First-principles data

According to PBEsol, Al substituting for Ga in Sc3Rh4Ga (R-3m) (1 in 4) has an average DOS within approximately ±0.4 eV of the Fermi level of 0.329 states/eV per atom.
According to r²SCAN, Na substituting for Ba in Ba2BiTaO6 (R-3) (1 in 6) has a net magnetic moment of the simulation cell (spin only) of 1 μB and a largest atomic spin magnetic moment of 0.151 μB.
According to r²SCAN, neutral interstitial Ca in BaCaZnS3 (Cmcm, orthorhombic) (cell size N_atoms = 36) (remark: doubtful) has a net magnetic moment of the simulation cell (spin only) of 0.251 μB and a largest atomic spin magnetic moment of 0.021 μB.
According to LDA, Bi substituting for Sn (site 1 of 3) in ordered Sn0.1875Ge0.6875Si0.125 (P3m1, trigonal) (1 out of 9) has a computed HOMO-LUMO energy gap ΔE_HL of 0.000 eV.
Experimentally, undoped Bi2Te2S (R-3m) has a band gap of 0.22 eV (polycrystal, from the Seebeck coefficient against temperature). According to r2SCAN0, a neutral Te-on-Bi antisite (6-fold site) in Bi2Te2S (P-1) (30-atom cell) has a computed largest gap near E_F of 0.580 eV and a computed HOMO-LUMO energy gap ΔE_HL of 0.000 eV.
At the r²SCAN level, a thin (110)-oriented layer of NiFe (roughly 9 Å in thickness, corresponding to a {100} face of the cubic parent) shows a magnetic moment per atom of 1.76 μB/atom.
At the PBEsol level, Sb substituting for Cu (site 1 of 2) in CuPtF6 (P-1, triclinic) (1 out of 6) shows a computed largest gap near E_F of 1.069 eV and a computed HOMO-LUMO energy gap ΔE_HL of 0.000 eV.
According to PBEsol, Sr4Cd2BiSb3 (Cm, monoclinic) has an atomic volume of 32.9 Å^3/atom.
At the PBEsol level, the Mg2IrSi2(100) surface (P4/mbm, tetragonal) (slab thickness = 9.3 Å) shows an average DOS within approximately ±0.2 eV of the Fermi level of 0.407 states/eV per atom.
At the r2SCAN+rVV10 level, the CaYSeS(11-20) surface (R3m, rhombohedral) (slab thickness = 7.9 Å) shows an E_surf of 1.21 J m-2.
At the LDA level, the (11-20) surface of Zr3C2 (R-3m) (8.3 Å film) (remark: doubtful: it includes the strain energy of another functional's geometry) shows an E_surf of 2.88 J m-2.
At the HISS+SOC level, TaPtGe (Pnma, orthorhombic) shows a computed band gap of 0.00 eV.
According to MACE-MPA-0 (machine-learned potential), O substituting for S (next to 1 In, 1 Mg and 2 Sc) in MgScInS4 (Imma, orthorhombic) (1 out of 16) has an energy of substitution of -1.60 eV.
According to PBEsol, Ba2MgPd4Sb3 (P-4m2, tetragonal) has an average DOS within approximately ±0.4 eV of the Fermi level of 0.465 states/eV per atom.
According to HSE06, WTa2Ru5 (Fmm2, orthorhombic) has a computed band gap of 0.00 eV.
According to r²SCAN, neutral antisite Pt on the Mg sublattice in Mg3Y3IrPt2 (P31m, trigonal) (cell size N_atoms = 27) has an average outward relaxation of the first-neighbor shell around the defect of -0.028 angstrom and a maximum change in position of a host atom of 0.145 angstrom.
At the r²SCAN level, the Pd2AgSn4(10-11) surface (R-3m, rhombohedral) (slab thickness = 3.7 Å) shows an E_surf of 0.68 J m-2.
At the SCAN+rVV10 level, the (101) surface of ZrAu (P4/mmm) (9.8 Å film) shows an average DOS within approximately ±0.2 eV of the Fermi level of 1.126 states/eV per atom.
According to PBEsol+DMFT, Mo3Co (Pm-3n, cubic) has a largest local d moment surviving at long times in the paramagnet of 0.538 μB, a largest instantaneous d-electron local moment of 1.768 μB and a quasiparticle mass enhancement factor m*/m_b of 1.441.
According to LDA, KV2Br3Cl3 (Cm) (remark: doubtful: it includes the strain energy of another functional's geometry) has an enthalpy of mixing ΔH_mix from the P-31m end members KV2Cl6 and KV2Br6 of -0.798 meV atom⁻¹.
At the OFR2 level, a neutral Ti vacancy in TiRh4Al5 (P4/mmm) (40-atom cell, from the pure elements) (remark: doubtful: it includes the strain energy of another functional's geometry) shows a formation energy of 2.11 eV.
At the r²SCAN level, a neutral Ge vacancy (12-fold site) in LaGe3 (R-3m) (48-atom cell) shows an average DOS within approximately ±0.4 eV of the Fermi level of 0.420 states/eV per atom.
According to LDA, Au substituting for Nb (5-fold site) in Ba2Nb5O9 (P4/mmm, tetragonal) (1 out of 10) has an average DOS within approximately ±0.4 eV of the Fermi level of 0.147 states/eV per atom.
According to r2SCAN-L, As substituting for P in Y2Pd6P3 (P31m, trigonal) (1 out of 9) has an average DOS within approximately ±0.4 eV of the Fermi level of 0.446 states/eV per atom.